GGA-PBEsol predicts that a neutral Mg vacancy (3-fold site) in Li2Mg2BiAs in Pmm2 (36-atom cell, from the pure elements) (remark: doubtful) has an energy of formation of 1.40 eV. GGA-PBE predicts that a vanadium substitutional on titanium in TiCuAl4 in P4/nmm (1 in 4) has a mean density of states in a window of roughly ±0.4 eV centred on EF of 0.667 states/eV per atom, a total spin moment ms of the cell of 0.003 μB and a maximum atom-resolved spin moment of 0.005 μB. PET-OMat-S+D3(BJ) (machine-learned potential) predicts that neutral selenium on the molybdenum site in MoSSe in P-3m1 (24-atom cell, from the pure elements) has an energy of formation of 5.14 eV. r²SCAN gives a zinc substitutional on gallium (4-fold site) in Ga3Te4 in Fd-3m (16.7% Zn) a mean density of states in a window of roughly ±0.4 eV centred on EF of 0.204 states/eV per atom. RPBE gives LaYRu6Si4 in P6/mmm a mean density of states in a window of roughly ±0.4 eV centred on EF of 0.840 states/eV per atom. Experimentally, CaMg2 (P63/mmc) has a volume of 28.74 Å³/atom (293 K, diffraction). GGA-PBEsol predicts that hexagonal Laves phase CaMg2 has a volume per atom of 27.6 Å^3/atom. GGA-PBE gives a (001)-oriented surface of orthorhombic PtSi (11.8 Å film) a mean density of states in a window of roughly ±0.2 eV centred on EF of 0.280 states/eV per atom. GGA-PBEsol predicts that a (10-10)-oriented surface of MoSiC2 in P63mc (8.0 Å film) has a mean nearest-neighbor separation of 1.886 angstrom, a vertical distance between the film's topmost and bottommost nuclei of 6.939 angstrom and a minimum distance between any two atoms of 1.807 angstrom. GGA-PBEsol predicts that the (110) surface of BaPbSO6 in F-43m (5.9 Å film) (remark: doubtful: the cells may differ in a second way, such as a distortion that only some of them made, so their differences needn't come from the stated change) has a surface energy σ of 0.26 J/m^2. GGA-PBEsol predicts that an aluminum substitutional on silicon (site 1 of 3) in ordered Sn0.25Si0.75O2 in Pmmm (1 in 9) has a substitution energy E_sub of 1.06 eV. RPBE gives hexagonal Na3P in P63/mmc a calculated max. energy gap near EF of 0.405 eV and a calculated ε(lowest unoccupied) − ε(highest occupied) of 0.405 eV. SevenNet-0 (machine-learned potential) predicts that Nb3V3Ga2 in R32 has a Hill-averaged shear modulus GH of 53.34 GPa, a polycrystalline Young's modulus (Hill) of 146.0 GPa, a maximum phonon frequency at Γ (simulation cell) of 222.7 cm^-1 and an excess enthalpy over a mechanical mixture of Pm-3n V3Ga and Pm-3n Nb3Ga of 18.31 meV/atom. GGA-PBEsol predicts that the (110) surface of Re2AlB2 in Cmmm (11.7 Å film) has a work function of 4.94 eV. GGA-PBEsol gives In2AlGaO6 in R3 a static k value of 13.9. When ZnGeN2 (Pna21) is measured, the band gap is 3.4 eV (beta-NaFeO2-type orthorhombic, powder, UV-vis diffuse reflectance). HSE06@PBE predicts that orthorhombic ZnGeN2 has a calculated E_gap of 3.40 eV. GGA-PBEsol gives the neutral boron self-interstitial in RuB2 in Pmmn (24-atom cell, Ru-rich) an energy of formation of 3.30 eV.